Rb3TlNp3S8 (R-3m) by HSE06 hybrid DFT => computed minimum direct band gap 0.88 eV
BaHgSnS₄ (barium mercury tin sulfide) (Ama2) by HSE06 hybrid DFT => computed minimum direct band gap 2.94 eV, computed Eg^SOC 2.91 eV, computed Eg^dir (with SOC) 2.93 eV; vs observed: band gap = 2.77 eV (powder)
C20H22Mo2N2O8 (P-1) by HSE06 hybrid DFT => computed minimum direct band gap 1.24 eV, computed Eg^SOC 1.22 eV
K3YSb2O6 (P-3m1) by HSE06 hybrid DFT => computed minimum direct band gap 4.32 eV, computed Eg^SOC 3.86 eV, computed Eg^dir (with SOC) 4.25 eV
Cs₂Co₂Mo₃O₁₂ (cesium cobalt molybdenum oxide) (P2₁2₁2₁) by HSE06 hybrid DFT => computed minimum direct band gap 3.98 eV
KClO₃ phase II (R3m) by HSE06 hybrid DFT => computed minimum direct band gap 6.75 eV, computed Eg^SOC 6.74 eV; vs observed: KClO3 (P21/m): band gap = 8.0 eV (reflection and photoemission yield spectra)
Sr3Co2NbO9 (C2) by r2SCAN+U => computed minimum direct band gap 0.44 eV
V₂I₃Br (C2/m) by HSE06 hybrid DFT => computed minimum direct band gap 3.73 eV, computed Eg^SOC 3.62 eV
Ba2CrO4 (Pnma) by r2SCAN+U => computed minimum direct band gap 1.83 eV
SrVH₂O (I4/mcm) by HSE06 hybrid DFT => computed minimum direct band gap 3.14 eV
Ra₂NiF₆ (radium nickel fluoride) (I4/mmm) by HSE06 hybrid DFT => computed minimum direct band gap 6.19 eV, computed Eg^SOC 6.09 eV
C₄H₅N₃ (C2/c) by HSE06 hybrid DFT => computed minimum direct band gap 3.85 eV, computed Eg^SOC 3.69 eV
BaVAs₂O₈ (P2₁/c) by r2SCAN+U => computed minimum direct band gap 2.51 eV
CaAsP (Pm) by HSE06 hybrid DFT => computed minimum direct band gap 0.19 eV, computed Eg^SOC 0.08 eV, computed Eg^dir (with SOC) 0.20 eV
CaAgMgF₆ (calcium silver magnesium fluoride) (P4₂nm) by r2SCAN meta-GGA => computed minimum direct band gap 0.77 eV
CuGaF₆ (copper gallium fluoride) (R3̄) by r2SCAN meta-GGA => computed minimum direct band gap 2.06 eV